wurtzite cadmium(II) telluride (P63mc) / GGA-PBEsol (remark: without LO-TO splitting) / highest phonon wavenumber at q = 0 (without LO–TO splitting) 145 1/cm [lab value: CdTe (F-43m): highest zone-centre phonon = 141 cm⁻¹ (Raman scattering)]
magnesium metagermanate ilmenite / SevenNet-l3i5 (machine-learned potential) / enthalpy of formation -2.1 eV atom⁻¹ [lab value: MgGeO3 (phase not stated): formation enthalpy = -1208.3 kJ/mol, or -2.5046 eV/atom (298 K)]
FePd (Pm-3m) / GGA-PBEsol (remark: not the ground state) / net magnetization 1.7 μ_B/atom [lab value: Fe0.5Pd0.5 (alloy, Fm-3m): saturation moment per atom = 1.586 μB]
CSiO4 (F-43m) / r²SCAN (remark: doubtful) / mh* (harmonic average over directions) 1.417 m0
AgInTe2 (P-4m2), +3.6% shear strain between [001] and [110] / GGA-PBE / energy relative to the unstrained structure 2.520 meV atom⁻¹ / shearing stress 0.681 GPa
Zn2SSe (P3m1), +3% biaxial strain in the (0001) plane / GGA-PBEsol / unit-cell edge length a 3.997 Å / cell length c 6.265 Å / density 4.631 g/cm3 / ⟨dNN⟩ 2.377 Å / shortest bond length from Zn to its first coordination sphere 2.330 Å / d_max from Zn to its first coordination shell 2.455 Å
Hf2W (Cmmm), +1.2% uniaxial strain along [010] / GGA-PBEsol / volume per atom 19 Å^3/atom
H2CdO2, sheet, +2% biaxial strain in its plane / PET-OMat-S (machine-learned potential) / lowest optical-branch frequency at the BZ center (negative for an imaginary mode) 197.2 1/cm